First-principles data

monoclinic Ga4Ru3 (space group #12) by PET-MAD-S 1.6 (machine-learned potential) -> volume 16.3 Å³/atom
ReWSe2Te2 (space group P-6m2) by rev-vdW-DF2 -> volume 23.2 Å³/atom
rock-salt niobium monocarbide, biaxially strained by -1.5% in the (111) plane by PBE -> volume 11.0 Å³/atom; vs lab value: unstrained NbC (Fm-3m): volume 11.16 Å³/atom (diffraction)
tetragonal O6Sr2TiZr (space group #99) by PBEsol -> volume 13.2 Å³/atom
monoclinic Ge2Ni3PdSi2 (space group #6) by PBEsol -> volume 13.2 Å³/atom
TiTaSnS6 (space group P3m1), at 4 GPa by vdW-DF-C09 -> volume 18.4 Å³/atom
trigonal Cd3SeTe2 (space group #156), -3.6% [0001] uniaxial strain by bond-order (force field) -> volume 31.2 Å³/atom
rhombohedral BiSbSe4Sn (space group #160) by LDA -> volume 26.2 Å³/atom
hexagonal Ga2NP (space group #187) by rev-vdW-DF2 -> volume 20.3 Å³/atom
triclinic Cd3F10NiRb2 (space group #2) by PBE+U -> volume 17.5 Å³/atom
orthorhombic BaMnO3Rb (space group #64) by PBE+U -> volume 19.2 Å³/atom
monoclinic CoIrSi2 (space group #4) by PBE -> volume 12.3 Å³/atom
monoclinic SbSn2 (space group #3) by PBEsol -> volume 27.3 Å³/atom
monoclinic CrNaO8Si3 (space group #7) by PBE+U -> volume 13.7 Å³/atom
rhombohedral AuGaTe2 (space group #166), at a pressure of 1 GPa by PET-OMat-S (machine-learned potential) -> volume 24.6 Å³/atom
monoclinic CoGe2KO6 (space group #15) by PBE+U -> volume 13.0 Å³/atom
tetragonal HfSe4Zr (space group #119), -3% [001] uniaxial strain by PBE -> volume 26.4 Å³/atom
ZnCdSn2O6 (space group R3) by MACE-MPA-0 (machine-learned potential) -> volume 12.7 Å³/atom
monoclinic Pb3SeSn2Te4 (space group #8) by PBEsol -> volume 31.5 Å³/atom
NiAuSn8 (space group C222), -2% biaxial strain in the (001) plane by SevenNet-l3i5 (machine-learned potential) -> volume 24.4 Å³/atom
cubic perovskite CsCdF3 (space group Pm-3m), +2% biaxial strain in the (001) plane by SevenNet-0 (machine-learned potential) -> volume 19.6 Å³/atom
rhombohedral HgIn (space group #166), biaxially strained by -0.75% in the (0001) plane by PET-OMAD-S (machine-learned potential) -> volume 24.4 Å³/atom; vs lab value: unstrained HgIn (R-3m): volume 24.34 Å³/atom (diffraction)
beta-tin(IV) nitride, +0.75% [11-20] uniaxial strain by PBE -> volume 17.2 Å³/atom
orthorhombic Al6TaTi (space group #65), biaxially strained by -1.5% in the (010) plane by r2SCAN -> volume 15.3 Å³/atom